SevenNet-l3i5 (machine-learned potential) predicts that a Ba_Ce center in CeMnNi4 [F-43m, no. 216] (1 in 4) has an energy of substitution of 3.4 eV.
LDA predicts that MoCu5 [R32, no. 155] has a magnetic moment per atom of 0.1 μB/atom.
r2SCAN predicts that In4Ga3As7 [Cm, no. 8] has a cell length a of 18.21 Å, a b of 4.181 Å and a c lattice constant of 10.26 Å.
r2SCAN gives a Pd_V center in pyrochlore Y2V2O7 (1 in 8) a cell length a of 10.01 Å, an average of the 6 shortest interatomic distances from the doping site of 2.012 Å and a per-atom volume change ΔV/V0 of 0.544 %.
r²SCAN+rVV10 predicts that ZrWSi [Pnma, no. 62] (remark: doubtful: it includes the strain energy of another functional's geometry) has a formation energy from the elements of -0.7 eV/atom.
r2SCAN gives TiAl8 [I4/mmm, no. 139] a calculated bandgap energy of 0.0 eV.
HSE06 predicts that CsPbI3 [Cmcm, no. 63] has a cell volume per atom of 48 Å^3/atom. In experiments on CsPbI3 (Pnma), the volume is 47.46 Å³/atom (295 K, diffraction).
SevenNet-l3i5 (machine-learned potential) predicts that Se substituting for O (site 3 of 3) in Y3BiO3 [P-1] (1 in 12) has an energy of substitution of 3.1 eV.
r2SCAN predicts that a Zn_Fe center in FeAl3Si2 [Pbcn, no. 60] (25% Zn) has a cell length a of 6.021 Å, a b of 6.011 Å, a c lattice constant of 9.736 Å, an average of the 10 shortest interatomic distances from the doping site of 2.624 Å and a per-atom volume change ΔV/V0 of 3.258 %.
PBEsol predicts that a Te_Cl center (next to 6 Cs) in Cs3Ag2Cl3Br2 [Fmmm, no. 69] (1 in 9) (remark: doubtful) has a total magnetic moment per cell of 0.113 Bohr magnetons and a largest local magnetic moment (spin contribution) of 0.131 Bohr magnetons.
AM05 predicts that the (100) surface of NbSn2 [I4/mmm, no. 139] (5.4 Å film) has a calculated bandgap energy of 0.0 eV. As measured, bulk NbSn2 (Fddd) has a band gap of 0 eV (a metal, no gap).
HSE06 gives the (100) surface of V4Ru4Ni5 [I4/m, no. 87] (9.2 Å film) an electron work function of 4.3 eV.
HSE06 gives Rb2MgZnF6 [P4/mmm, no. 123] a calculated largest spacing between adjacent energy levels near the Fermi level of 7.594 eV and a calculated highest occupied to lowest unoccupied eigenvalue gap of 7.594 eV.
r²SCAN+rVV10 gives a neutral S vacancy (site 3 of 3) in NbW3S3Se5 [Pm] (24-atom cell) a density of states N(E) averaged over approximately EF ± 0.4 eV of 0.282 states/eV per atom.
r2SCAN gives Pd3ZnIn2 [P4/mmm, no. 123] a density of states N(E) averaged over approximately EF ± 0.2 eV of 0.334 states/eV per atom.
HISS predicts that Ti2W4CN5 [P3m1, no. 156] has a density of states N(E) averaged over approximately EF ± 0.4 eV of 0.297 states/eV per atom.
r²SCAN-L gives PdNb2S6 [C2/m, no. 12] (remark: doubtful: it includes the strain energy of another functional's geometry) a formation energy from the elements of -1.0 eV/atom.
r2SCAN gives Ca6Mg3Cu10Au2Ga9 [P2, no. 3] (far pair) a shortest Au–Au distance of 5.877 Å.
LDA predicts that ZnV2O6 [C2, no. 5] (remark: doubtful: it includes the strain energy of another functional's geometry) has a formation energy from the elements of -2.4 eV/atom.
optPBE-vdW gives Li2ZnSi [F-43m, no. 216] (remark: doubtful: the gap is so narrow that the bands may be inverted) an orientationally averaged effective hole mass (harmonic average) of 0.123 m₀.
rev-vdW-DF2 gives a two-dimensional structure of TiMoSe4 [C2/m, no. 12] (1 layer) an electron work function of 5.8 eV.
r²SCAN+D4 gives a neutral V_Ag center (site 1 of 6) in Ag6Al5 [Cm, no. 8] (33-atom cell, Al-rich) (remark: doubtful: it includes the strain energy of another functional's geometry) an E_form of 0.7 eV.
HSE06 predicts that the (001) surface of Ca2W2N5 [C2/m, no. 12] (11.4 Å film) has a density of states N(E) averaged over approximately EF ± 0.2 eV of 0.172 states/eV per atom.
r2SCAN predicts that the (010) surface of InBiO4 [Cmmm, no. 65] (10.6 Å film) has a VBM depth below vacuum of 7.7 eV.
r2SCAN predicts that the (110) surface of TaRu5Si4 [P4/mmm, no. 123] (4.1 Å film) has a density of states N(E) averaged over approximately EF ± 0.2 eV of 0.790 states/eV per atom.
r²SCAN+rVV10 predicts that Ni substituting for Hf in 1T-HfTe2 [P-3m1] (1 in 9) has a density of states N(E) averaged over approximately EF ± 0.4 eV of 0.298 states/eV per atom.
optB88-vdW predicts that a (110)-oriented film of RuNi2Cu2Al5 (about 8 Å thick (on the ordered crystal's own axes), with In for the outermost Al) has an electron work function of 4.4 eV.
HSE06 predicts that the (100) surface of SrNbIr [P4/nmm] (6.8 Å film) has a calculated bandgap energy of 0.0 eV.
PBEsol gives a (110)-oriented film of Ba3Ag5 (about 9 Å thick, with Sr for the outermost Ba) a ⟨dNN⟩ of 2.918 Å, a z_max − z_min of the atomic positions of 7.291 Å and a distance from a substituted site to the nearest host atom in the film of 3.086 Å.
rev-vdW-DF2 predicts that a two-dimensional structure of HfCrS2Te2 [P2/m, no. 10] (2 layers) has a magnetic moment per atom of 0.4 μB/atom.
HSE06 predicts that the (101) surface of Ti2Ni2Ga [P4/mbm, no. 127] (9.6 Å film) has an electron work function of 3.6 eV.
BEEF-vdW predicts that MgYPd4SnPb [C2/m, no. 12] (remark: doubtful: it includes the strain energy of another functional's geometry) has a formation energy from the elements of -0.6 eV/atom.